Experiment gives unstrained AgAlS2 (I-42d) a band gap of 3.19 eV (single crystal, 300 K, thermoreflectance).
Q: What does TASK give for rhombohedral AgAlS2 (space group R-3m, no. 166) (+2% (0001) biaxial strain)?
A: The computed lowest direct bandgap is 3.658 eV.

As measured, unstrained GaLaO3 (orthorhombic perovskite, Pnma) has a band gap of 4.4 eV.
Q: What does HSE give for orthorhombic GaLaO3 (-1.5% (001) biaxial strain)?
A: The computed band gap is 5.37 eV.

Task: estimate the HSE result for hexagonal Ga2Mg (space group P6/mmm, no. 191).
Answer: computed band gap 0.00 eV

Q: What does rVV10 give for hexagonal As2Ta (space group P6222, no. 180) (under 10 GPa pressure)?
A: The volume is 16.6 Å³ per atom.